DFT results

crystal	space group	system	theory	remark	result	measured
Zr2V3Cr	R-3m	Nb substituting for V, 1 in 12	DFT (r2SCAN)	-	density of states N(E) averaged over approximately EF ± 0.4 eV 1.330 states/eV per atom	-
Ta2Mo3S5Se5	Cm	sheet, 1 layer	DFT (r2SCAN)	-	density of states N(E) averaged over approximately EF ± 0.2 eV 0.393 states/eV per atom	-
NbPd3Zn2	P4/mmm	Ta substituting for Nb, 1 in 4	N12	doubtful: it includes the strain energy of another functional's geometry	substitutional energy 0.06 eV	-
CoGaGe	-	(110)-oriented slab, ca. 10 Å thick, in the ordered crystal's own setting, outermost Co sites occupied by Ni	hybrid DFT (HSE06)	-	electron work function 4.74 eV	-
AsRu5Ta2	Pbam, orthorhombic	-	DFT (PBEsol)	-	Debye characteristic temperature from elastic data 429.6 K	-
MgO5TiZr	Cmc21, orthorhombic	Nb substituting for Ti (Nb(Ti)), site fraction 1/6	BEEF-vdW	doubtful	net μ_spin per cell 0.395 μB; largest single-site spin moment (m_max) 0.243 μB	-
AgCa3Mg2	C2/m, monoclinic	neutral Mg on the Ca site (Mg(Ca)) (next to 3 Ag, 6 Ca and 5 Mg), 36 atoms per supercell, pure elements as reference	optB88-vdW	doubtful: it includes the strain energy of another functional's geometry	defect formation energy 0.40 eV	-
ordered In0.25Al0.75As	P3m1, trigonal	neutral As vacancy (V(As)) (site 2 of 4), supercell of 32 atoms	hybrid DFT (HSE06)	-	calculated HOMO-LUMO gap 0.000 eV	-
AgAu4Pd3Sn8	P-3m1, trigonal	neutral Ag on the Au site (Ag(Au)) (next to 1 Ag, 1 Pd and 6 Sn), 48 atoms per supercell, pure elements as reference	SOGGA	doubtful: it includes the strain energy of another functional's geometry	defect formation energy 0.47 eV	-
N2Sc3Sn	P63/mmc, hexagonal	O substituting for N (O(N)), site fraction 1/12	DFT (PBEsol)	-	substitutional energy -2.06 eV	-
Mg3Rh4Ti	R-3m, rhombohedral	-	DFT (r2SCAN)	-	volume per atom 14.6 Å³/atom	-
HfS6VZr	R3, rhombohedral	-	DFT (LDA)	-	net magnetization 0.11 μB/atom	-
Ag2In4LaPd	R-3m, rhombohedral	-	r2SCAN+D3(BJ)-ATM	-	density of states N(E) averaged over approximately EF ± 0.4 eV 0.398 states/eV per atom	-
AgScTe2	R3m, rhombohedral	neutral Ag vacancy (V(Ag)), supercell of 28 atoms	hybrid DFT (HSE06)	-	calculated largest energy gap near the Fermi level 1.076 eV; calculated HOMO-LUMO gap 0.000 eV	-
PdS	P42/mmc, tetragonal	(101) surface plane, film 12.1 angstroms in thickness	hybrid DFT (HSE06)	-	calculated bandgap 1.12 eV	bulk PdS (P42/m): optical gap = 1.6 eV (at an unstated temperature)
HgMgSSe3Zn2	Cm, monoclinic	-	hybrid DFT (HSE06)	-	mean separation ⟨d⟩ between selenium and its 4 closest neighbors 2.541 Å; mean separation ⟨d⟩ between sulfur and its 4 closest neighbors 2.460 Å	-
MoS2SeTeW	P3m1, trigonal	neutral Mo vacancy (V(Mo)) (next to 6 Te), 36 atoms per supercell, pure elements as reference	DFT (LDA)	doubtful: it includes the strain energy of another functional's geometry	defect formation energy 2.64 eV	-
GeMn2Ta	Fm-3m, cubic	(110) surface plane, film 4.2 angstroms in thickness	DFT (r2SCAN)	-	mean NN distance 2.576 Å; slab thickness d between the centres of the outermost atoms 2.381 Å; min. internuclear distance 2.564 Å	-
S8Sn3Ta	P2/m, monoclinic	neutral interstitial Cu (Cu(i)), 24 atoms per supercell, pure elements as reference	PET-OMat-S (machine-learned potential)	doubtful: it includes the strain energy of another functional's geometry	defect formation energy -0.07 eV	-
Cl6In2RbY	R3, rhombohedral	neutral native Y interstitial (Y(i)), supercell of 30 atoms	DFT (PBEsol)	-	net μ_spin per cell 1 μB; largest single-site spin moment (m_max) 0.233 μB	-
ordered Zr0.875Ti0.125N	P4/mmm, tetragonal	neutral Zr vacancy (V(Zr)) (site 1 of 3), 32 atoms per supercell, pure elements as reference	hybrid DFT (HSE06)	doubtful: it includes the strain energy of another functional's geometry	defect formation energy 3.33 eV	-
CoGa4Ir3Y2	P-4m2, tetragonal	neutral Ir vacancy (V(Ir)) (4-fold site), supercell of 30 atoms	DFT (PBEsol)	-	density of states N(E) averaged over approximately EF ± 0.4 eV 0.610 states/eV per atom	-
Ag2AlTeSe4	P1	-	HISS	-	density of states N(E) averaged over approximately EF ± 0.4 eV 0.297 states/eV per atom	-
CrK3O8	I-42m, tetragonal	neutral K vacancy (V(K)) (8-fold site), supercell of 24 atoms	OFR2	doubtful: the moment doesn't fit the electron count, so bands are partly filled on this k-mesh	net μ_spin per cell 2.415 μB; largest single-site spin moment (m_max) 1.096 μB	-
Fe7Ga3	C2/m, monoclinic	-	OFR2	-	density of states N(E) averaged over approximately EF ± 0.2 eV 0.446 states/eV per atom; spin polarisation in the vicinity of the Fermi level -31.96 %; largest single-site spin moment (m_max) 2.442 μB	-
epsilon-FeSi	P213, cubic	-	BLYP	-	calculated HOMO-LUMO gap 0.167 eV	-
BiO6Sr3	R-3, rhombohedral	Ba substituting for Sr (Ba(Sr)) (site 2 of 2), 8.33% Ba-doped	hybrid DFT (HSE06)	-	density of states N(E) averaged over approximately EF ± 0.4 eV 0.801 states/eV per atom	-
MoV6	R-3, rhombohedral	(11-20) surface plane, film 11.1 angstroms in thickness	DFT (PBEsol)	-	specific surface energy 3.14 J/m²	-
Hf2Rh	Fd-3m, cubic	neutral Hf on the Rh site (Hf(Rh)), 24-site supercell, μ_Rh at the Rh-rich limit	DFT (r2SCAN)	-	defect formation energy 3.07 eV	-
K2TiFeO6	P4mm	-	DFT (r2SCAN)	doubtful	density of states N(E) averaged over approximately EF ± 0.4 eV 0.131 states/eV per atom; spin polarisation in the vicinity of the Fermi level 23.01 %	-
Br6SnZr	R-3, rhombohedral	(11-20) surface plane, film 13.6 angstroms in thickness	r2SCAN+D3(BJ)-ATM	doubtful: the cells may differ in a second way, such as a distortion that only some of them made, so their differences needn't come from the stated change	calculated minimum vertical band gap 2.709 eV	-
N2TaY	P63/mmc, hexagonal	-	DFT (r2SCAN)	-	density of states N(E) averaged over approximately EF ± 0.4 eV 0.036 states/eV per atom	-